Calculated properties

According to r2SCAN meta-GGA, the orthorhombic Fe5B2(100) surface (Cmmm, orthorhombic) (7.2 Å thick film) has a density of states within about 0.2 eV of the Fermi energy of 0.557 states/eV per atom, a spin polarisation of the electronic states near the Fermi level of -43.23 % and a max. atomic spin moment ms of 3.198 μB.
At the r2SCAN meta-GGA level, the orthorhombic CuTiB(001) surface (Cmcm, orthorhombic) (4.5 Å thick film) shows a density of states within about 0.2 eV of the Fermi energy of 0.512 states/eV per atom.
At the BEEF-vdW level, the monoclinic PtTa5(110) surface (C2/m, monoclinic) (9.5 Å thick film) shows a density of states within about 0.2 eV of the Fermi energy of 0.807 states/eV per atom.
According to r2SCAN meta-GGA, tetragonal Pd2UGe2 (I4/mmm, tetragonal) (remark: not the ground state) has a density of states within about 0.2 eV of the Fermi energy of 0.955 states/eV per atom, a spin polarisation of the electronic states near the Fermi level of 31.03 % and a max. atomic spin moment ms of 2.463 μB. When it is measured, the ordered moment is 1.97 μB (powder, for U, 4.2 K, neutron diffraction).
At the DFT (PBEsol) level, the rhombohedral dysprosium oxide fluoride(0001) surface (6.3 Å thick film) shows a density of states within about 0.2 eV of the Fermi energy of 2.651 states/eV per atom, a spin polarisation of the electronic states near the Fermi level of -100 % and a max. atomic spin moment ms of 4.827 μB.
According to WC, orthorhombic MoTa3Si2 (Fmm2, orthorhombic) has a density of states within about 0.2 eV of the Fermi energy of 0.791 states/eV per atom.
According to DFT-LDA, the rhombohedral Zr2Sc3N4(10-11) surface (R-3m, rhombohedral) (11.0 Å thick film) has a density of states within about 0.2 eV of the Fermi energy of 0.518 states/eV per atom.
At the DFT-LDA level, the (110) surface of Zr3ZnIn2 (P4/mmm) (8.7 Å film) shows a density of states within about 0.2 eV of the Fermi energy of 1.008 states/eV per atom.